DFT results

LDA predicts that MoZrS<sub>2</sub>SeTe in No. 1 has a density of states within about 0.4 eV of the Fermi energy of 0.616 states/eV per atom.

PBEsol predicts that PdWHf<sub>2</sub> in No. 123 (+4.5% uniaxial deformation along [110]) has a density of states within about 0.2 eV of the Fermi energy of 0.729 states/eV per atom, a mean Fermi velocity ⟨v<sub>F</sub>⟩ of 3.929 10⁵ m/s, a strain energy of 21.64 meV/atom and a uniaxial stress (+ tensile, − compressive) of 8.150 GPa.

PET-OMat-S (machine-learned potential) gives InCuNiTi in No. 216 a Voigt–Reuss–Hill shear modulus of 43.21 GPa, a Young's modulus (Voigt–Reuss–Hill average) of 116.8 GPa, a second-order elastic constant C<sub>11</sub> of 159.5 GPa, a second-order elastic constant C<sub>12</sub> of 117.6 GPa, a second-order elastic constant C<sub>44</sub> of 69.86 GPa and a VRH Poisson's ratio of 0.352.

r2SCAN gives Ga<sub>2</sub>ZnAgLa in No. 119 a lowest ω<sub>opt</sub>(Γ) (< 0 if imaginary) of 56.83 cm⁻¹.

DD-RSH-CAM gives tetragonal perovskite TiPbO<sub>3</sub> (shear strain of +1.5% between the [001] and [100] directions) (remark: doubtful: differences from other cells or methods may come from unequal k-meshes, smearings or other settings) a calculated energy band gap of 3.85 eV.

r2SCAN gives BiAlScLiO<sub>6</sub> in No. 146 (-3% uniaxial deformation along [1-100]) an atomic volume of 10.8 Å³/atom.

LDA predicts that NaCeOsH6 in F-43m (at 8 GPa) has a lowest ω<sub>opt</sub>(Γ) (< 0 if imaginary) of 160.7 cm⁻¹.

PBEsol+SOC predicts that Hf3SnC in Pm-3m has a density of states within about 0.2 eV of the Fermi energy of 0.737 states/eV per atom.

PET-OMat-S (machine-learned potential) predicts that Ga<sub>2</sub>Cd in No. 141 has an atomic volume of 21.3 Å³/atom.

r2SCAN+SOC predicts that Y2SiS in P4/mmm (on the lattice of Y2SiSe) has a density of states within about 0.2 eV of the Fermi energy of 0.174 states/eV per atom and a mean Fermi velocity ⟨v<sub>F</sub>⟩ of 5.636 10⁵ m/s.

PBEsol gives FeCo2InGa3 in C2/m (remark: doubtful) a magnetic moment per atom of 0.04 μB/atom.

rVV10 predicts that Sn3PtS4Se4 in P3m1 (remark: without LO-TO splitting) has an ω<sub>max</sub>(Γ) of 287 cm⁻¹.

MACE-MPA-0 (machine-learned potential) gives NiNb<sub>2</sub> in No. 140 (+2.4% biaxial strain parallel to (100), zero out-of-plane strain) a lowest ω<sub>opt</sub>(Γ) (< 0 if imaginary) of 89.02 cm⁻¹.

r2SCAN gives Al7NAs6 in R3 a cell parameter a of 10.22 Å, a unit-cell edge length c of 9.498 Å, a ρ of 3.782 g/cm³ and an average nearest-neighbor distance of 2.261 Å.

HSE06 predicts that SnAg<sub>7</sub> in No. 225 has an atomic volume of 18.3 Å³/atom.

r2SCAN predicts that ZnO in No. 156 (remark: without LO-TO splitting) has an ω<sub>max</sub>(Γ) of 560 cm⁻¹. Measurements on ZnO (P63mc) find a highest zone-centre phonon of 552 cm⁻¹ (the silent B1 mode, at 10 K, by inelastic neutron scattering, on a single crystal).